First-principles data

Calculations on a (100)-oriented tetragonal Mn-Fe-Ni compound MnFe₂Ni₃ surface (P4/nmm, No. 129) (5.2 Å film) with HSE06 hybrid DFT yield a computed band-gap energy of 0.00 eV.

Calculations on LaCoGe2 (Cmcm) with r2SCAN+rVV10 (remark: doubtful: it includes the strain energy of another functional's geometry) yield a heat of formation of -0.68 eV atom⁻¹.

Calculations on tetragonal Y₅SiSe₄ (I4/m, No. 87) with r2SCAN+SOC (remark: doubtful: it includes the strain energy of another functional's geometry) yield a heat of formation of -1.90 eV atom⁻¹.

With r2SCAN meta-GGA, we obtain for a neutral potassium vacancy defect (site 2 of 2) in orthorhombic K₄Cu₂AsSb (Amm2, No. 38) (32-atom cell, from the pure elements) a formation energy E_f of 1.53 eV.

Calculations on titanium replacing indium (site 2 of 6) in monoclinic In₆GaN₂As₅ (Cm, No. 8) (1 in 18) with HSE06 hybrid DFT yield a net μ_spin per cell of 0.556 μB and a maximum local spin moment of 0.532 μB.

With optPBE-vdW, we obtain for a (001) film of AgFeO2 (about 10 Å thick (on the ordered crystal's own axes)) a N(E) within ~0.2 eV of E_F of 0.373 states/eV per atom, a spin polarisation of the electronic states near the Fermi level of -84.55 % and a maximum local spin moment of 2.549 μB.

With r2SCAN meta-GGA, we obtain for a neutral zinc vacancy defect (site 2 of 2) in tetragonal Pd-Ag-Zn compound Pd₅AgZn₄ (P4/mmm, No. 123) (40-atom cell) a N(E) within ~0.4 eV of E_F of 0.253 states/eV per atom.

With PBEsol+SOC, we obtain for the (001) surface of IrCo (I41/amd) (3.7 Å film) an E_surf of 3.23 J/m².

Calculations on chalcopyrite silver indium ditelluride with HSE06 hybrid DFT yield a computed largest gap near E_F of 0.985 eV and a computed electronic gap between occupied and empty levels of 0.985 eV. In the lab, AgInTe2 (I-42d) shows a band gap of 0.96 eV (chalcopyrite).

With GAM, we obtain for zinc replacing boron in monoclinic Ga₂BAs₂Sb (Cm, No. 8) (1 in 5) a substitutional energy of -0.33 eV.

Calculations on a neutral phosphorus vacancy defect (site 2 of 5) in triclinic In₃Al₃P₅As (P1, No. 1) (24-atom cell) with r2SCAN meta-GGA yield a mean radial displacement of the defect's first coordination shell (positive outward) of -0.126 Å and a largest displacement of a host atom of 0.662 Å.

Calculations on a 2D form of rhombohedral nickel iodide NiI₃ (R-3, No. 148) (1 layer) with PBEsol+DMFT yield a max. long-lived d moment (PM state) of 0.549 μB, a largest instantaneous d-shell moment m_inst of 1.112 μB and an effective mass enhancement of 1.595.

With DD-RSH-CAM, we obtain for a neutral sulfur vacancy defect in orthorhombic WSSe (Pnnm, No. 58) (24-atom cell) a computed largest gap near E_F of 1.002 eV and a computed electronic gap between occupied and empty levels of 1.002 eV. As measured, WSSe (P3m1) has an optical gap of 1.84 eV (film, 1 layer, photoluminescence band centre).

With r2SCAN meta-GGA, we obtain for arsenic replacing germanium in hexagonal strontium cobalt germanide SrCo₃Ge₂ (P6/mmm, No. 191) (1 in 12) a substitutional energy of -0.55 eV.

With HSE06 hybrid DFT, we obtain for a (10-10)-oriented hexagonal calcium gold indium germanide Ca₃AuIn₃Ge₂ surface (P-62m, No. 189) (6.3 Å film) a computed band-gap energy of 0.00 eV.

With HSE06 hybrid DFT, we obtain for a neutral gallium vacancy defect (site 4 of 5) in tetragonal Sr-Mg-Ga compound Sr₂MgGa₇ (P-4m2, No. 115) (30-atom cell) a N(E) within ~0.4 eV of E_F of 0.274 states/eV per atom.

With HSE06 hybrid DFT, we obtain for P substituting for N in Ca4Pd2N (I4/mmm) (1 in 5) a N(E) within ~0.4 eV of E_F of 0.385 states/eV per atom.

Calculations on indium monoantimonide-IV (Cmcm, No. 63) with PET-OMAD-S (machine-learned potential) yield an atomic volume of 27.2 A^3/atom. Measurements on InSb (F-43m) find a volume of 33.85 Å³/atom (diffraction).

Calculations on orthorhombic Hf₂Ti₄SiGeO₁₆ (Immm, No. 71) with SevenNet-0 (machine-learned potential) yield an elastic-constant Debye temperature T_D of 629.0 K.

With HSE06 hybrid DFT, we obtain for a (100)-oriented tetragonal magnesium nickel phosphide MgNiP surface (P4/nmm, No. 129) (7.5 Å film) a computed band-gap energy of 0.00 eV.

With DFT (PBEsol), we obtain for gold replacing copper in tetragonal Ni-Cu-Al compound Ni₂CuAl₃ (P4/mmm, No. 123) (1 in 4) a N(E) within ~0.4 eV of E_F of 0.304 states/eV per atom.

Calculations on the (001) surface of Rb2TcBr2I4 (C2/m) (12.6 Å film) with HSE06 hybrid DFT (remark: doubtful: it includes the strain energy of another functional's geometry) yield an E_surf of 0.05 J/m².

Calculations on nitrogen replacing oxygen (site 1 of 3) in rhombohedral zinc metasilicate (R3m, No. 160) (8.33% N) with DFT (PBEsol) yield a net μ_spin per cell of 0.998 μB and a maximum local spin moment of 0.466 μB.

Calculations on the (11-20) surface of IrCo2Pt (R-3m) (5.3 Å film) with HSE06 hybrid DFT yield a net spin moment of 1.41 μB/atom.